LaAu₂Sn₂ (space group I4/mmm) (same cell size and shape as LaAu₂Ge₂) was studied in PBEsol, where its mean density of states in a window of roughly ±0.2 eV centred on E_F equals 0.272 states/eV per atom.

Within PBEsol, BaSO₃ (space group P2₁/m) is found to have a softest optical mode frequency at q = 0 (negative if unstable) of 76.88 cm-1, a lattice thermal conductivity (κ_xx + κ_yy + κ_zz)/3 at 300 K of 2.252 W/m·K and a Tr(κ_L)/3 at 300 K with zero isotopic mass variance of 2.271 W/m·K.

Ba2PtZnSb2 (space group Amm2) was studied in r2SCAN, where its mean density of states in a window of roughly ±0.4 eV centred on E_F equals 0.471 states/eV per atom and its highest Γ-point phonon frequency of the simulation cell equals 175.9 cm-1.

Within r2SCAN, TiNiPd₂ (space group P4/mmm) (at a pressure of 9 GPa) is found to have an a-axis lattice constant of 3.772 Å, a cell parameter along the c axis of 3.694 Å, a density of 10.09 g/cc, a mean distance to the closest neighbouring atom of 2.640 Å, a d_min(Ni–first shell) of 2.640 Å and a largest Ni–ligand distance in the first coordination shell of 2.667 Å.

Within HSE06, L21 TiRu₂Sn is found to have a calculated bandgap energy of 0.67 eV.

Within PBEsol, ordered Mg₀.₇₅Cd₀.₂₅Se (space group Cm) is found to have a mean atomic volume of 26.7 Å3/atom.

Within PET-OMat-S (machine-learned potential), ordered Mg₀.₅Zn₀.₅Te (space group P4̄m2) (+1.5% (100) biaxial strain) is found to have a mean atomic volume of 32.7 Å3/atom.

Within PBEsol, Ga4NP2As (space group Cm) (-1.2% biaxial strain in the (001) plane) is found to have a mean atomic volume of 17.9 Å3/atom.

Within PET-OMAD-S (machine-learned potential), CuAlTe₂ (space group R3m) is found to have a mean atomic volume of 27.1 Å3/atom.

wurtzite GaN (space group P6₃mc) was studied in LDA, where its mean atomic volume equals 11.2 Å3/atom. As measured, it has a volume of 11.52 Å³/atom (diffraction).

CaTiCu₂ (space group P4/mmm) was studied in HSE12, where its calculated bandgap energy equals 0.00 eV.

Within PBEsol, Mo₂Ru₃ (space group I4/mmm) (same cell size and shape as V₂Ru₃) is found to have a mean density of states in a window of roughly ±0.2 eV centred on E_F of 1.204 states/eV per atom, an intraband plasma frequency ω_p (isotropic average) of 4.755 eV, a basal-plane Drude plasma energy ħω_p of 5.304 eV, a c-axis unscreened plasma energy of 3.401 eV, a (ρλ)_avg over directions of 7.758 10⁻¹⁶ Ω m² and a bulk resistivity × MFP, basal plane of 6.304 10⁻¹⁶ Ω m².

Within HSE06+D3(BJ), AsBi₃P₂ (space group Cm) (remark: doubtful: the gap is so narrow that the bands may be inverted) is found to have an electron effective mass of 0.25 mₑ.

Within LAK, MgCdS2 (space group P-4m2) is found to have a ΔE_f of -1.32 eV atom⁻¹.

chalcopyrite ZnGeP₂ (space group I4̄2d) (shear strain of +2.25% between the [100] and [001] directions) was studied in PBEsol+D3(BJ), where its E_strain equals 1.929 meV/atom and its shear component of the stress tensor equals 1.435 GPa.

TaPd (space group P4/nmm) (uniaxially strained by +0.8% along [100]) was studied in HSE06, where its calculated bandgap energy equals 0.00 eV.